According to PBEsol, a (0 1 0)-oriented Ti₂Nb₃CN₄ surface (Immm, No. 71) (film 4.3 angstroms in thickness) has a work function φ of 3.05 eV.

According to PBEsol, a neutral aluminum-on-arsenic antisite (next to 2 Al and 2 Ga) in Ga₂Al₂PAs₃ (P4̄m2, No. 115) (+0.5% biaxial epitaxial strain on (001) (ordered-phase indexing), 32-atom simulation cell) has an average nearest-neighbor outward relaxation at the defect site of 0.080 Å and a maximum change in position of a host atom of 0.102 Å.

When undoped SbSeI (Pnma) is measured, the band gap is 1.66 eV. According to HSE06, a tellurium dopant on an iodine site in SbSeI (Pnma, No. 62) (12.5% Te doping) has a computed widest DOS gap near the Fermi level E_F of 0.858 eV, a computed energy gap between occupied and unoccupied states of 0.549 eV, a total spin magnetic moment of the cell of 1 μB and a maximum atom-resolved spin moment of 0.426 μB.

According to r2SCAN+D3(BJ), a sheet of GaTeCl (Pnnm) (2 layers) has an electron affinity of 4.19 eV.

At the MACE-MPA-0 (machine-learned potential) level, Co2Cu (P-3m1) shows a lowest zone-centre optic mode frequency (negative when imaginary) of 106.2 cm-1.

According to PBEsol, a lithium dopant on a copper site (site 1 of 3) in AgCu₅Sn₂ (Amm2, No. 38) (sublattice concentration 1/20) has a ΔE_sub of -0.71 eV.

According to PBEsol, Ca₂F₃Br (R3m, No. 160) has a computed E_gap of 4.61 eV.

At the PBE level, a silicon dopant on a phosphorus site in SrCuP (P6₃/mmc, No. 194) (sublattice concentration 1/8) shows a density of states N(E) averaged over approximately E_F ± 0.4 eV of 0.160 states/eV per atom.

According to PBEsol, a mercury dopant on an indium site (site 2 of 3) in TlIn₃N₄ (P3m1, No. 156) (sublattice concentration 1/12) has a ΔE_sub of 3.21 eV.

At the rev-vdW-DF2 level, WHfSe₄ (Cm, No. 8) shows a formation energy per atom of -0.77 eV/atom.

According to PBEsol, the (111) surface of LaB6 (Pm-3m) (4.8 Å film) has an electron affinity of 3.95 eV.

At the r2SCAN level, a (0 0 1)-oriented B-Ta₂O₅ surface (film 13.4 angstroms in thickness) shows an ionization potential of 8.75 eV.

According to r2SCAN, a (1 1 0)-oriented NbP surface (I4₁md, No. 109) (film 10.6 angstroms in thickness) has a work function φ of 3.83 eV.

Experimentally, ZnS (phase not stated) has an ionisation energy of 7.5 eV. At the PBE level, a (101̄0)-oriented wurtzite ZnS surface (film 9.8 angstroms in thickness) shows an ionization potential of 5.95 eV.

According to PBEsol, an aluminum dopant on a germanium site (next to 3 Co and 6 Ti) in Ti₃Co₃Ge₂Si (P3, No. 143) (sublattice concentration 1/6) has a unit cell dimension a of 6.025 Å, a c-axis length of 3.747 Å, an average bond length at the dopant site (9 nearest neighbors) of 2.545 Å and a change in average atomic volume of 0.356 %.

At the PET-MAD-S 1.6 (machine-learned potential) level, a neutral sulfur-site vacancy (next to 2 Sn and 1 Ta) in TaSnS₄ (P2/m, No. 10) (24 atoms per supercell, pure elements as reference) (remark: doubtful: it includes the strain energy of another functional's geometry) shows a defect formation enthalpy ΔH_f of 1.31 eV.

According to PBE, a neutral N vacancy (next to 2 In and 4 Sc) in Sc2InN3 (C2/m) (36-atom cell, from the pure elements) (remark: doubtful: it includes the strain energy of another functional's geometry) has a defect formation enthalpy ΔH_f of 2.40 eV.

According to PBEsol, a (1 1 0)-oriented GdYN₂ surface (P4/mmm, No. 123) (film 9.8 angstroms in thickness) has an average nearest-neighbor distance ⟨d_NN⟩ of 2.335 Å, a slab thickness d between the centres of the outermost atoms of 7.287 Å and a minimum atomic pair distance r_min of 2.313 Å.

At the PET-OMat-S (machine-learned potential) level, the (101̄0) surface of bromellite (BeO) (film 7.0 angstroms in thickness) shows a specific surface energy of 1.31 J/m².

According to r2SCAN, Ti₃Mo₃Al₂C₄ (P3m1, No. 156) has a unit cell dimension a of 3.012 Å and a c-axis length of 18.63 Å.

At the PET-OMat-S (machine-learned potential) level, a neutral indium-on-aluminum antisite (site 1 of 2) in In₂Al₃P₅ (Cm, No. 8) (30 atoms per supercell, pure elements as reference) shows a defect formation enthalpy ΔH_f of 0.84 eV.

According to PBE+D3(BJ), Sn3SiGe4 (P-43m) (remark: doubtful) has a density of states N(E) averaged over approximately E_F ± 0.4 eV of 0.050 states/eV per atom.

According to PBE+D3(BJ), a (0001)-oriented α-Ga₂O₃ surface (R3̄c, No. 167) (film 9.1 angstroms in thickness) has an ionization potential of 6.85 eV.

At the PBE level, a neutral fluorine-site vacancy (next to 6 F and 3 Lu) in LuF₃ (P3̄c1, No. 165) (periodic cell with 24 atoms) shows a computed widest DOS gap near the Fermi level E_F of 5.450 eV and a computed energy gap between occupied and unoccupied states of 0.601 eV.